First-principles data

Q: What does HSE06 hybrid DFT give for a random solid solution of Ta2V0.667Mg0.333O6 [#136]?
A: The calculated bandgap is 1.59 eV.

In the lab, CeSn3 (Pm-3m) shows a band gap of 0 eV (AuCu3 type, a metal, no gap).
Task: estimate the r2SCAN meta-GGA result for CeSn3 [Pm-3m].
Answer: calculated bandgap 0.00 eV

Task: estimate the HSE06 hybrid DFT result for a random solid solution of ZrxTe1−xSe2 (x = 0.852) [#164].
Answer: calculated bandgap 1.25 eV

Q: What does r2SCAN+rVV10 give for trigonal PbTl2S2 [#164]?
A: The calculated bandgap is 0.00 eV.

Task: estimate the r2SCAN+rVV10 result for monoclinic SnCdAg2SeS3 [#8].
Answer: calculated bandgap 0.48 eV

As measured, LiNbO3 (R3c) has an optical gap of 3.8 eV (single crystal, onset of fundamental absorption, approximate).
Task: estimate the r2SCAN meta-GGA result for ilmenite lithium niobate.
Answer: calculated bandgap 4.42 eV

Q: What does HSE06 hybrid DFT give for a random solid solution of (BixAs1−x)2S3 (x = 0.75) [#62]?
A: The calculated bandgap is 2.10 eV.

Task: estimate the HSE06 hybrid DFT result for a random solid solution of Cu2Cd0.25Zn0.75GeS4 [#31].
Answer: calculated bandgap 1.75 eV

Q: What does HSE06 hybrid DFT give for a random solid solution of CdxMg1−xSe (x = 0.5) [#186]?
A: The calculated bandgap is 2.52 eV.

Q: What does HSE06 hybrid DFT give for a random solid solution of GexSn1−xSe (x = 0.896) [#62]?
A: The calculated bandgap is 1.39 eV.

Q: What does HSE06 hybrid DFT give for a random alloy of Cd0.375Mg0.625GeAs2 [I-42d]?
A: The calculated bandgap is 1.17 eV.

Task: estimate the HSE06 hybrid DFT result for a random solid solution of (YxDy1−x)2O3 (x = 0.25) [#206] (remark: 4f levels left out).
Answer: calculated bandgap 5.53 eV

Task: estimate the HSE06 hybrid DFT result for a random solid solution of VInO3 [#15].
Answer: calculated bandgap 2.56 eV

Q: What does r2SCAN+rVV10 give for monoclinic Nb7Se12 [#12]?
A: The calculated bandgap is 0.00 eV.

Q: What does HSE06 hybrid DFT give for a random solid solution of TixZr1−xS3 (x = 0.733) [#11]?
A: The calculated bandgap is 1.31 eV.

Task: estimate the r2SCAN meta-GGA result for monoclinic Ti5Se8 [#12].
Answer: calculated bandgap 0.00 eV

Q: What does HSE06 hybrid DFT give for a random solid solution of PbxNi1−xS (x = 0.875) [#225]?
A: The calculated bandgap is 0.91 eV.

Task: estimate the HSE06 hybrid DFT result for a random solid solution of ZnSn(As1−xPx)2 (x = 0.625) [#122].
Answer: calculated bandgap 1.34 eV

Q: What does HSE06 hybrid DFT give for a random solid solution of (LuxBi1−x)2Sn2O7 (x = 0.1) [#227] (remark: The cell didn't keep the structure that is given, since the atoms of one kind of site moved 0.35 Å together, so its values are those of a distorted form)?
A: The calculated bandgap is 4.01 eV.

Task: estimate the HSE06 hybrid DFT result for a random solid solution of GdTixSc1−xO3 (x = 0.625) [#62].
Answer: calculated bandgap 2.28 eV

Q: What does HSE06 hybrid DFT give for a random solid solution of Si1−xGex (x = 0.109) [#227]?
A: The calculated bandgap is 1.12 eV.

Q: What does HSE06 hybrid DFT give for a random solid solution of Sr(GdxY1−x)2O4 (x = 0.25) [#62]?
A: The calculated bandgap is 5.24 eV.

As measured, Ta2Sr4O9 (cubic) has a band gap of 4.81 eV (powder).
Q: What does r2SCAN meta-GGA give for hexagonal Ta2Sr4O9 [#176]?
A: The calculated bandgap is 4.88 eV.

Task: estimate the r2SCAN+rVV10 result for orthorhombic ZnMgSe2 [#31].
Answer: calculated bandgap 2.49 eV

Q: What does HSE06 hybrid DFT give for a random solid solution of LaYxIn1−xO3 (x = 0.75) [#62]?
A: The calculated bandgap is 5.66 eV.

Q: What does HSE06 hybrid DFT give for a random solid solution of InP1−xSbx (x = 0.111) [#216]?
A: The calculated bandgap is 1.15 eV.

Task: estimate the HSE06 hybrid DFT result for a random alloy of Zr0.75Mn0.25O2 [P21/c].
Answer: calculated bandgap 2.99 eV

As measured, Y2SiO5 (C2/c) has an optical gap of 6.69 eV (8 K).
Q: What does r2SCAN meta-GGA give for Y2SiO5 [P21/c]?
A: The calculated bandgap is 5.41 eV.

Task: estimate the HSE06 hybrid DFT result for a random alloy of Lu1.5In0.5Si2O7 [C2/m].
Answer: calculated bandgap 5.66 eV

Task: estimate the HSE06 hybrid DFT result for a random solid solution of LaTixGa1−xO3 (x = 0.5) [#62].
Answer: calculated bandgap 2.14 eV

Task: estimate the HSE06 hybrid DFT result for a random solid solution of Cu3V1.5As0.5O8 [#2].
Answer: calculated bandgap 3.35 eV

Q: What does r2SCAN+rVV10 give for monoclinic palladium sulfite (PdSO3) [#12]?
A: The calculated bandgap is 0.75 eV.